## Ga1 Mo1 N5 Zr2 [I$\bar{4}$m2, No. 119]
r²SCAN results
atomic volume: 12 Å3/atom

## Al1 B1 Ce1 O5 [P2$_{1}$/c, No. 14]
r²SCAN results
atomic volume: 11 Å3/atom

## ZrSn2O4 [I4/mmm]
r²SCAN+rVV10 results
atomic volume: 14 Å3/atom

## Al1 Ca3 O12 Tb1 Ti3 [Pc, No. 7]
B3LYP results
atomic volume: 11 Å3/atom

## Ca2 Cu1 Mo1 [Cmcm, No. 63]
r²SCAN results
atomic volume: 27 Å3/atom

## GeTaSe4 [C2/m]
r²SCAN+rVV10 results
atomic volume: 25 Å3/atom

## Cu1 Li2 Pt1 [Fm$\bar{3}$m, No. 225]
r²SCAN results
atomic volume: 12 Å3/atom

## Fe5 Ga2 Mn1 N8 [P$\bar{4}$2m, No. 111]
r²SCAN results
atomic volume: 11 Å3/atom

## Al1 C1 Mn3 [Pm$\bar{3}$m, No. 221]
GGA-PBEsol results
atomic volume: 11 Å3/atom

## Ag2 Au4 Ra1 [Pnnm, No. 58]
r²SCAN results
atomic volume: 22 Å3/atom

## Ho2Te5O13 [P-1]
r²SCAN+rVV10 results
atomic volume: 15 Å3/atom
experiment: volume 15.29 Å³/atom (diffraction)

## Ga1 Mn4 Ni1 Rh1 Si1 [Pmm2, No. 25]
r²SCAN results
atomic volume: 13 Å3/atom

## lanthanum titanium oxynitride [Pna2$_{1}$, No. 33]
r²SCANh results
atomic volume: 12 Å3/atom

## Al4GeC2 [P63/mmc]
r²SCAN results
atomic volume: 14 Å3/atom

## Ca3 Se2 Te1 [P$\bar{3}$m1, No. 164]
r²SCAN results
atomic volume: 28 Å3/atom

## Ba1 Sc2 Sn3 [P6/mmm, No. 191]
r²SCAN results
atomic volume: 29 Å3/atom